{"compound": "1T-PtSe2", "space_group": "P-3m1", "measured": "volume 20.18 Å³/atom (diffraction)", "method": "PBE+D3(BJ)", "volume per atom [Å³ per atom]": 19.8}
{"compound": "CuO4Sn3", "space_group": "Pmm2", "system": "neutral Cu vacancy, 32-atom cell, chemical potentials of the pure elements", "method": "DFT (PBE)", "remark": "doubtful: it includes the strain energy of another functional's geometry", "E_f [eV]": 0.85}
{"compound": "CdLi2Pb", "space_group": "Fm-3m", "system": "Al incorporated on the Cd sublattice, 1 of 8 replaced", "method": "DFT (PBE)", "remark": "doubtful", "electronic DOS in a window of about ±0.4 eV centered on the Fermi energy [states/eV per atom]": 0.290}
{"compound": "Nb2O8VW", "space_group": "Cmm2", "system": "(010) face, 10.2 Å thick layer", "method": "DFT (PBEsol)", "remark": "not the ground state", "E_surf [J m-2]": 1.03}
{"compound": "BaFe2S4", "space_group": "I4/m", "system": "(100) face, 10.9 Å thick layer", "method": "PET-OMat-S (machine-learned potential)", "E_surf [J m-2]": 0.17}
{"compound": "NaLiAsPN4", "space_group": "I-4", "system": "neutral P-on-Li antisite, 32-atom cell, from the pure elements", "method": "AM05", "remark": "doubtful: it includes the strain energy of another functional's geometry", "E_f [eV]": 5.13}
{"compound": "BiSbSnTe4", "space_group": "R3m", "system": "atomically thin sheet, thickness of 2 layers", "method": "rev-vdW-DF2", "remark": "doubtful", "VBM depth below vacuum [eV]": 5.03}
{"compound": "C4PbSi3", "space_group": "P3m1", "method": "DFT (PBEsol)", "formation energy from the elements [eV atom⁻¹]": 0.36}